Computed values

| Crystal | Symmetry | Theory | E_f [eV atom⁻¹] | experimental value |
|---|---|---|---|---|
| spinel iron thiochromite | Fd-3m | revPBE | -0.59 | formation enthalpy = -488 kJ/mol (at 298 K, by galvanic cell measurements) |
| Ir2S3 (diiridium trisulfide) | Pbcn | RPBE | -0.26 | formation enthalpy = -234 kJ/mol |
| Ce15B8N25 | R-3c | PBE | -1.38 | - |
| A15 AuZr3 | - | PBEsol | -0.39 | - |
| cubic Laves phase Ir2Sc | - | PBE0 | -0.82 | formation enthalpy = -198.9 kJ/mol (powder, direct synthesis calorimetry) |
| AgAlTe2 | I-42d | revPBE+D3 | -0.19 | - |
| calcium magnesium orthosilicate olivine | - | vdW-DF-cx | -3.08 | formation enthalpy = -528.7 kcal/mol (monticellite, single crystal, 298 K) |
| Th2Se5 | Pbcn | BLYP | -1.51 | - |
| L12 Pt3Y | Pm-3m | MS2 | -0.96 | formation enthalpy = -347.6 kJ/mol (direct synthesis calorimetry) |
| NaAsSe2 | Pbca | HSEsol | -0.60 | - |
| green phase CuTm2BaO5 | - | PBE0 | -2.90 | - |
| tolbachite (copper dichloride) | - | r2SCAN+U+rVV10 | -0.75 | formation enthalpy = -220.1 kJ/mol (298 K) |
| cerussite (lead(II) carbonate) | Pnma | PET-OMATPES (a learned potential that was trained on r2SCAN), at its own relaxed structure and not DFT's | -1.46 | formation enthalpy = -699.1 kJ/mol (orthorhombic, 298 K) |
| Os2KO6 | Fd-3m | revPBE+D3 | -1.10 | - |
| CoFe2O4 (cobalt ferrite) | Imma | PBEsol | -1.18 | CoFe2O4 (Fd-3m): formation enthalpy = -1087.4 kJ/mol (298 K) |
| alpha-dimagnesium silicate | - | HSE06 | -2.93 | formation enthalpy = -2176.9 kJ/mol, or -3.2232 eV/atom (forsterite, 298 K) |
| Al3Ni2Ce | P6/mmm | r2SCAN0 | -0.63 | - |
| cubic zirconium(IV) oxide | - | r2SCANh | -3.73 | ZrO2 (monoclinic, P21/c): formation enthalpy = -261.5 kcal/mol, or -3.78 eV/atom (298 K) |
| pyrochlore Ta2Sn2O7 | - | r2SCANh | -2.35 | - |
| ZrGeTe4 | Cmc2_1 | HSE06 | -0.63 | - |
| chalcopyrite AgFeSe2 | I-42d | optB88-vdW | -0.16 | - |
| anti-CdI2-type ditantalum carbide | - | HSE06 | -0.75 | formation enthalpy = -48.5 kcal/mol (298 K) |
| GaN (gallium mononitride) | - | optB86b-vdW | -0.59 | formation enthalpy = -100 kJ/mol |
| YCl3 | C2/m | PBE | -2.35 | formation enthalpy = -1001 kJ/mol |
| RhHo | Pm-3m | PBE+D3 | -0.89 | formation enthalpy = -174 kJ/mol (298 K, high temperature calorimetry) |
| Ti4CdCu3O12 | Im-3 | PBE+D3 | -2.07 | - |
| WOF4 (tungsten(VI) oxytetrafluoride) | P-1 | r²SCAN | -2.74 | WOF4 (C2/m): formation enthalpy = -1407 kJ/mol, or -2.43 eV/atom (298 K) |
| hydrophilite (calcium dichloride) | - | HSE06 | -2.57 | formation enthalpy = -795.8 kJ/mol (hydrophilite, 298.15 K) |
| Pb4V2O4(Se2O5)(SeO3)4 | Fdd2 | optB86b-vdW | -1.36 | - |
| VCu2RbS4 | Ama2 | BEEF-vdW | -0.86 | - |
| Ca4LaO(BO3)3 (lanthanum calcium oxoborate) | Cm | LAK | -3.22 | - |
| CuSr2O2Br2 | I4/mmm | r2SCAN0 | -2.28 | - |